Task: estimate the HSE06@PBE result for zinc blende Si0.5Ge0.5 (remark: doubtful: the k-points may have missed a band edge, or a crossing of bands).
Answer: calculated maximum bandgap in the neighbourhood of the Fermi energy 1.188 eV and calculated energy gap between occupied and unoccupied states 1.188 eV
As measured, Si0.5Ge0.5 (alloy, amorphous) has an optical gap of 1.43 eV (film, hydrogenated a-Si,Ge:H, about 50 at.% Ge, magnetron sputtered, Tauc plot).

Q: What does HSE06@PBE give for a neutral O vacancy (site 1 of 2) in HfZrSi2O8 (space group I-4m2) (36-atom cell)?
A: The calculated maximum bandgap in the neighbourhood of the Fermi energy is 4.206 eV and the calculated energy gap between occupied and unoccupied states is 4.206 eV.

Q: What does DFT (LDA) give for N(C) (next to 4 Si) in TiSi2C3 (space group P6_3mc) (16.7% N) (remark: doubtful)?
A: The calculated maximum bandgap in the neighbourhood of the Fermi energy is 0.557 eV.

Q: What does DFT-HSE06 give for Si3As4 (space group P-43m)?
A: The calculated maximum bandgap in the neighbourhood of the Fermi energy is 0.790 eV and the calculated energy gap between occupied and unoccupied states is 0.790 eV.

Q: What does HSE06@PBE give for CdZnSSe (space group Pmc2_1)?
A: The calculated maximum bandgap in the neighbourhood of the Fermi energy is 1.989 eV and the calculated energy gap between occupied and unoccupied states is 1.989 eV.
When Cd0.5Zn0.5S0.5Se0.5 (wurtzite, P63mc) is measured, the band gap is 2.45 eV (film, 300 K, optical transmission).

Task: estimate the PBE+rVV10L result for As(Si) (site 3 of 10) in Ge2Si5 (space group R3m) (1 in 30).
Answer: calculated maximum bandgap in the neighbourhood of the Fermi energy 0.290 eV and calculated energy gap between occupied and unoccupied states 0.000 eV

Q: What does HSEsol give for 15R-zinc sulfide?
A: The calculated maximum bandgap in the neighbourhood of the Fermi energy is 3.264 eV and the calculated energy gap between occupied and unoccupied states is 3.264 eV.
Experimentally, ZnS (F-43m) has a band gap of 3.7 eV (295 K, optical transmission).

Task: estimate the DFT-PBE result for Hf2ZrTiO8 (space group P-42m).
Answer: calculated maximum bandgap in the neighbourhood of the Fermi energy 3.427 eV and calculated energy gap between occupied and unoccupied states 3.427 eV

Q: What does rev-vdW-DF2 give for Sb(P)^{0} in ordered AlP0.5Sb0.5 (space group P3m1) (36-atom cell)?
A: The calculated maximum bandgap in the neighbourhood of the Fermi energy is 0.365 eV and the calculated energy gap between occupied and unoccupied states is 0.365 eV.

Q: What does PBE+D3(BJ) give for As(Se) (next to 3 Mo) in WMo2S3Se3 (space group Cm) (1 in 9)?
A: The calculated maximum bandgap in the neighbourhood of the Fermi energy is 0.623 eV and the calculated energy gap between occupied and unoccupied states is 0.000 eV.

Task: estimate the DFT-r2SCAN result for ordered Ge1.5Si1.5N4 (space group Pm).
Answer: calculated maximum bandgap in the neighbourhood of the Fermi energy 4.097 eV and calculated energy gap between occupied and unoccupied states 4.097 eV

Task: estimate the DFT-PBEsol result for P(O) (next to 2 Zr) in ordered Zr0.5Ti0.5O2 (space group Pmc2_1) (12.5% P) (remark: doubtful).
Answer: calculated maximum bandgap in the neighbourhood of the Fermi energy 0.338 eV
In the lab, undoped Zr0.5Ti0.5O2 (alloy, Pbcn) shows a band gap of 3.65 eV (diffuse reflectance at room temperature).

Task: estimate the DFT-HSE06 result for TiSi2O6 (space group C2).
Answer: calculated maximum bandgap in the neighbourhood of the Fermi energy 5.936 eV and calculated energy gap between occupied and unoccupied states 5.936 eV

Q: What does HSE06+D3(BJ) give for Cd(Zn)^{0} (site 1 of 2) in Mg3CdZn2O6 (space group P3m1) (36-atom cell)?
A: The calculated maximum bandgap in the neighbourhood of the Fermi energy is 2.392 eV and the calculated energy gap between occupied and unoccupied states is 2.392 eV.

Q: What does DFT-PBEsol give for N(O) (site 1 of 9) in La5YO9 (space group Cm) (1 in 18)?
A: The calculated maximum bandgap in the neighbourhood of the Fermi energy is 2.744 eV and the calculated energy gap between occupied and unoccupied states is 0.478 eV.

Task: estimate the DFT-PBE result for O(F) (next to 3 Ca, 6 F and 1 Pb) in Ca3PbF8 (space group Cmmm) (1 in 16).
Answer: calculated maximum bandgap in the neighbourhood of the Fermi energy 3.894 eV and calculated energy gap between occupied and unoccupied states 0.755 eV